Calculated properties

compound, space group, system, functional, remark, computed energy band gap [eV], experiment
Cu₂InGaO₄, P2/m, -, PBE+U, -, 0.70, -
WMo₃S₃Se₅, P3m1, -, LDA, -, 0.25, -
CsRbW₄N₁₂, F4̄3m, -, PBEsol, -, 0.00, -
Ga₂AlSbAs₂, P3m1, -, LDA, -, 0.00, -
cubic lanthanum aluminate, -, "biaxial ε_∥ = -1%, (111) plane", GW (G₀W₀@PBEsol), -, 4.80, unstrained LaAlO3 (perovskite): band gap 5.6 eV (d-state bandgap)
Cd₃SeTe₂, P3m1, 4.5 GPa, HSE06@PBE, -, 1.19, -
PbSiP₂, P3m1, 4 GPa, HSE06, "doubtful: the step to a band edge, which was taken from another method's bands, may not hold here", 0.15, -
WMoS3Se, P3m1, "+3% biaxial strain in the (0001) plane, other dimensions held", GW (G₀W₀@PBE), -, 1.00, -
NaHSeO4, P21/c, -, r²SCAN, -, 4.41, -
Sn₂GeTe₃, P3̄m1, [11̄00] axis strained uniaxially by +1.6%, PBE, -, 0.00, -
Sn₂AlBiO₆, Fm3̄m, 6 GPa, SCAN, -, 0.31, -
Li2SbBiO6, R3, -, HSE06, -, 3.22, -
Cu₂WS₄ (copper tungsten sulfide), P4̄2m, -, GW (G₀W₀@PBEsol), -, 2.19, "Cu2WS4 (I-42m): optical gap 2.1 eV (roughly, at an unstated temperature, by diffuse reflectance, on a powder)"
MnFePtPd, Pmmm, at 5 GPa, PBE, -, 0.00, -
ZrTe (zirconium monotelluride), Fm3̄m, -, WC, -, 0.00, -
CoNiSi4, P4/mmm, -, RPBE, -, 0.00, -